DFT results

Ti₃FeRh₂ in No. 123 by r2SCAN+rVV10 → volume 13.9 Å³/atom
Ni₂Si in No. 189 by r²SCAN → volume 10.7 Å³/atom; vs experiment: Ni2Si (P63/mmc): volume = 10.51 Å³/atom (diffraction)
NiSiO₃ in No. 161 by HSE → volume 8.4 Å³/atom
AgInZrSe3 in P21/m by r2SCAN0 → volume 25.7 Å³/atom
Ga₅P₄As in No. 160 by DFT-LDA → volume 20.2 Å³/atom
Cs₃KAu₂P₂ in No. 6 by HSE → volume 34.3 Å³/atom
Ca3ZnAl3Ga2 in P-62m by SevenNet-0 (machine-learned potential) → volume 21.5 Å³/atom
TlSbF6 in R-3 by DFT-LDA → volume 14.6 Å³/atom
ZnIn₄Sb₄S in No. 160 by r²SCAN → volume 32.4 Å³/atom
PbTa₂O₆ in No. 123, +1.5% uniaxial strain along [001] by GGA-PBEsol → volume 13.9 Å³/atom
LaRh₂GaGe in No. 107 by r2SCAN+SOC → volume 18.8 Å³/atom
Co₂Ge₂Si in No. 164 by HSE → volume 12.6 Å³/atom
La₂Fe₂MnRhSi₄ in No. 21 by GGA-PBEsol → volume 16.2 Å³/atom
chalcopyrite MgSiN₂ in No. 122 by GGA-PBEsol → volume 10.6 Å³/atom
PbSi₄C₃Ge₂ in No. 8 by HSE → volume 15.2 Å³/atom
BaTiAs2O8 in P-3m1 by r2SCAN+rVV10 → volume 15.1 Å³/atom
AuBr₃ in No. 2 by HSE06+D3 → volume 33.1 Å³/atom; vs experiment: AuBr3 (P21/c): volume = 30.66 Å³/atom (diffraction)
Zr₄LiCu in No. 65 by PET-OMat-S (machine-learned potential) → volume 19.9 Å³/atom
ScInAlN₃ in No. 156 by MS-B86bl → volume 11.0 Å³/atom
Ni₂CuAl₃ in No. 164 by PET-OMat-S (machine-learned potential) → volume 12.4 Å³/atom
LaYH₄ in No. 123, 1 + 1 superlattice by r²SCAN → volume 13.4 Å³/atom
Ga₂SeTe₂ in No. 9 by vdW-DF-cx → volume 29.9 Å³/atom
CaV₂O₆ in No. 12, -4.5% biaxial strain in the (001) plane by r²SCAN (remark: doubtful: two programs disagree under PBEsol) → volume 13.6 Å³/atom
FrAg₃S₂ in No. 164 by GGA-PBEsol → volume 30.9 Å³/atom